Simulation summary

According to PBEsol, FeTaO2Se2 (space group P2/m) (-0.75% uniaxial strain along [001]) has a longest Fe bond length in the first coordination shell of 2.131 angstrom and a ⟨ε⊥⟩ of 0.271 %.

According to PBEsol, BrCa2P (space group No. 187) has a second-order elastic constant C33 of 123.3 GPa, a second-order elastic constant C44 of 17.33 GPa and a Poisson's ratio νH in the Hill approximation of 0.358.

At the PBE+D3(BJ) level, AlB3N4 (space group No. 44) shows a mean atomic volume of 9.8 A^3/atom.

According to PW91, H3KMn (space group No. 221) (keeping the RbMnH3 lattice) has a maximum spin magnetic moment on a single atom of 4.070 Bohr magnetons.

According to r2SCAN+rVV10, VSn2S6 (space group P-3m1) has an electronic DOS in a window of about ±0.2 eV centered on the Fermi energy of 0.286 states/eV per atom, a spin polarization P close to the Fermi level of 94.94 % and a maximum spin magnetic moment on a single atom of 1.388 Bohr magnetons.

According to PET-OMat-S (machine-learned potential), K2NaScF6 (space group P4/mmm) has a mean atomic volume of 16.1 A^3/atom. In the lab, K2NaScF6 (Fm-3m) shows a volume of 15.20 Å³/atom (diffraction).

According to PET-OMAD-S (machine-learned potential), BiMg (space group No. 187) (ε_biax = -2% in the (0001) plane) has a minimum optical phonon frequency ω_min at the Γ point (imaginary modes negative) of 117.3 cm^-1.

According to PBE+D4, ordered Cd0.25Zn0.75O (space group No. 38) has a harmonic mean of the directional hole effective masses of 0.241 mₑ.

According to r²SCAN, KMnO4Ti (space group No. 26) has a maximum spin magnetic moment on a single atom of 3.760 Bohr magnetons.

According to GFN1-xTB (tight binding), Chevrel-phase LiMo6Se8 (space group R-3) (-3% biaxial strain in the (0001) plane) has an electronic DOS in a window of about ±0.4 eV centered on the Fermi energy of 0.700 states/eV per atom, a strain energy per atom of 8.579 meV/atom and a mean in-plane stress (negative in compression) of -2.716 GPa.

At the LDA level, CdH6Pt (space group No. 148) (under 1.5 GPa pressure) shows an electron effective mass of 0.37 mₑ.

According to PBEsol, CaMnNiP2 (space group I-4m2) has an electronic DOS in a window of about ±0.2 eV centered on the Fermi energy of 0.584 states/eV per atom.

At the LDA (VWN) level, Be2Ge (space group No. 225) (ε_biax = +2.25% in the (110) plane) shows an electronic DOS in a window of about ±0.2 eV centered on the Fermi energy of 0.091 states/eV per atom.

According to PBE, cubic perovskite BaO3Ti (ε_biax = +1.6% in the (110) plane) has a crystallographic density Dx of 5.842 g/cm^3, an average nearest-neighbor distance ⟨dNN⟩ of 2.180 angstrom, a min. Ba–1NN distance of 2.815 angstrom, a longest Ba bond length in the first coordination shell of 2.885 angstrom and a strain perpendicular to the (110) plane of -0.875 %. In the lab, unstrained BaO3Ti (cubic perovskite, Pm-3m) shows a density of 6 g/cm³.

At the PBEsol level, HfTi5N6 (space group C2/m) (+0.8% uniaxial strain along [100]) shows a lattice parameter a of 9.610 angstrom, a b of 4.260 angstrom, a lattice parameter c of 6.026 angstrom, a crystallographic density Dx of 7.122 g/cm^3, an average nearest-neighbor distance ⟨dNN⟩ of 2.093 angstrom and a min. N–1NN distance of 2.064 angstrom.

At the HSE06@PBE level, GaAlNP (space group Cm) (-3% biaxial strain in the (010) plane, other dimensions held) shows a calculated Eg^dir of 1.220 eV.